Computed values

1. V2Cu3Ni3 [No. 47], +1.2% uniaxial strain along [010]: DFT (PBEsol) lattice parameter a 3.431 Å, cell length b 3.643 Å, lattice parameter c 7.412 Å, crystallographic density D_x 8.399 g/cm^3, mean nearest-neighbour distance 2.497 Å, d_min(Cu–first shell) 2.502 Å
2. Bi3SbS3Te3 [No. 6]: r2SCAN+rVV10 lattice parameter a 7.215 Å, cell length b 4.163 Å, lattice parameter c 10.33 Å, crystallographic density D_x 6.762 g/cm^3, mean nearest-neighbour distance 2.901 Å, interaxial angle β in the conventional cell 103.6 deg
3. aluminum [No. 229], at 10 GPa: r2SCAN meta-GGA lattice parameter a 3.082 Å, crystallographic density D_x 3.061 g/cm^3, mean nearest-neighbour distance 2.669 Å, d_min(Al–first shell) 2.669 Å, first-shell Al bond distance (max.) 2.669 Å, volume change -9.328 %; vs experimental value: Al (cubic, Fm-3m) at ambient pressure: density 2.7 g/cm³ (293 K)
4. Hf3TiCr2Si4 [No. 38], -1% uniaxial strain along [100]: r2SCAN meta-GGA lattice parameter a 3.716 Å, cell length b 9.188 Å, lattice parameter c 9.015 Å, crystallographic density D_x 8.628 g/cm^3, mean nearest-neighbour distance 2.478 Å, d_min(Ti–first shell) 2.515 Å
5. CuCo2Sn2 [No. 51], -0.8% biaxial strain in the (100) plane: DFT (PBEsol) lattice parameter a 5.198 Å, cell length b 4.033 Å, lattice parameter c 7.021 Å, crystallographic density D_x 9.450 g/cm^3, mean nearest-neighbour distance 2.519 Å, d_min(Sn–first shell) 2.489 Å
6. Ga4Al2P3As3 [No. 6], +2.4% uniaxial strain along [100]: r2SCAN meta-GGA lattice parameter a 6.975 Å, cell length b 3.911 Å, lattice parameter c 9.596 Å, crystallographic density D_x 4.127 g/cm^3, mean nearest-neighbour distance 2.398 Å, d_min(As–first shell) 2.434 Å
7. Sc2Pd2Pb [No. 127], -1.5% biaxial strain in the (110) plane: r2SCAN meta-GGA lattice parameter a 7.660 Å, lattice parameter c 3.270 Å, crystallographic density D_x 8.830 g/cm^3, mean nearest-neighbour distance 2.806 Å, d_min(Pb–first shell) 2.990 Å, first-shell Pb bond distance (max.) 3.319 Å
8. Mn2FeMoO6 [No. 146]: r2SCAN meta-GGA (remark: doubtful: the run may have ended in a false, metastable or unconverged electronic or spin state) lattice parameter a 5.083 Å, lattice parameter c 14.02 Å, crystallographic density D_x 5.679 g/cm^3, mean nearest-neighbour distance 1.970 Å; vs experimental value: a = 5.25, c = 13.835 Å (295 K)
9. indium fluoride [No. 167], -1.5% biaxial strain in the (0001) plane: DFT (PBEsol) (remark: doubtful) lattice parameter a 5.265 Å, lattice parameter c 14.71 Å; vs experimental value: unstrained InF3 (R-3c): a = 5.41, c = 14.377 Å (diffraction)
10. Ca3Hg2AsP3 [No. 8]: r2SCAN meta-GGA lattice parameter a 15.50 Å, cell length b 4.289 Å, lattice parameter c 6.682 Å, crystallographic density D_x 5.594 g/cm^3, mean nearest-neighbour distance 2.666 Å, interaxial angle β in the conventional cell 112.9 deg
11. Ga8P7Sb [No. 121], +1.6% biaxial strain in the (001) plane: HSE06 hybrid DFT lattice parameter a 5.629 Å, lattice parameter c 21.84 Å, crystallographic density D_x 4.302 g/cm^3, mean nearest-neighbour distance 2.396 Å, d_min(Sb–first shell) 2.576 Å, first-shell Sb bond distance (max.) 2.576 Å
12. Pt4NiCd [No. 123]: DFT (PBEsol) lattice parameter a 2.788 Å, lattice parameter c 11.42 Å, crystallographic density D_x 17.80 g/cm^3, mean nearest-neighbour distance 2.681 Å